Computed values

At the DFT-PBEsol level, the (100) surface of SiWO4 (Cmmm) (12.7 Å film) shows a specific surface energy of 1.38 J/m2.

At the DFT (LDA) level, the AlCo (11-20) surface (P-6m2, no. 187) (6.8 Å thick layer) shows a net magnetic moment μ of 0.29 μ_B/atom.

In experiments on ZnO (P63mc), the volume is 11.90 Å³/atom (293 K, diffraction). At the DFT-r2SCAN level, B3 ZnO shows a volume per atom of 11.8 Å³ per atom.

At the MACE-MPA-0 (machine-learned potential) level, substitutional Ca on the Sc site in Cu₄ScY₃ (Im-3m, no. 229) (site fraction 1/4) shows an energy of substitution of 0.09 eV.

According to r²SCAN+SOC, substitutional vanadium on the Mo site in MoTi₂Si₆ (C222, no. 21) (site fraction 1/4) has a density of states within about 0.4 eV of the Fermi energy of 0.297 states/eV per atom.

According to DFT (LDA), the MgCaO₄ (001) surface (P2₁/c, no. 14) (5.2 Å thick layer) (remark: doubtful: it includes the strain energy of another functional's geometry) has a specific surface energy of 0.87 J/m2.

At the PET-OMat-S+D3(BJ) (machine-learned potential) level, a sheet of BiSbSe3 (R3m) (1 layer) shows a ΔEf of -0.27 eV atom⁻¹.

At the DFT-PBE level, the Sn₃C₂Ge (11-20) surface (P3m1, no. 156) (7.6 Å thick layer) shows a mean nearest-neighbour distance of 2.254 Å, a vertical distance between the film's topmost and bottommost nuclei of 7.342 Å and a minimum distance between any two atoms of 2.126 Å.

At the optB88-vdW level, AlAg (R-3m, no. 166) shows a calculated bandgap energy of 0.00 eV.

At the DFT (LDA) level, AlIn₂Sb₂As (P3m1, no. 156) (remark: doubtful: it includes the strain energy of another functional's geometry) shows a ΔEf of -0.17 eV atom⁻¹.

According to DFT-PBEsol, the (010) surface of Pt2GeSi (P21/m) (5.5 Å film) has a vacuum work function of 4.83 eV.

According to HSE06@PBE, the GaCl₂ (001) surface (Pnna, no. 52) (4.7 Å thick layer) has a calculated direct gap Eg,dir of 5.201 eV.

According to rev-vdW-DF2, substitutional As on the Se site in SnPbSSe (P3m1, no. 156) (site fraction 1/9) has a unit-cell parameter a of 4.096 Å, a unit cell dimension c of 7.585 Å, an avg. dopant–NN distance (3 neighbors) of 2.812 Å and a relative variation of the volume per atom of -1.549 %.

According to DFT-PBE, Pt₃PdGeSi₃ (Pm, no. 6) (remark: doubtful: the average over energy may be far from the value at the Fermi level itself, and can even change the other way) has a density of states within about 0.4 eV of the Fermi energy of 0.268 states/eV per atom.

According to r²SCAN+rVV10, Cr₃AlZn₂S₈ (R-3m, no. 166) has a largest on-site spin moment of 2.757 Bohr magnetons.

According to PET-MAD-S 1.6 (machine-learned potential), In2Ga3BAl2P8 (Pm) has a G_VRH of 48.32 GPa, an aggregate Young's modulus Y (VRH) of 121.0 GPa, a highest Gamma-point phonon wavenumber of the calculated cell of 597.6 cm⁻¹, an excess enthalpy over a mechanical mixture of Amm2 InGa₂AlP₄ and Amm2 InB₂AlP₄ of 20.56 meV atom⁻¹, a Poisson's ratio (Hill) of 0.252 and a theoretical Vickers hardness (Hv, empirical model) of 7.296 GPa.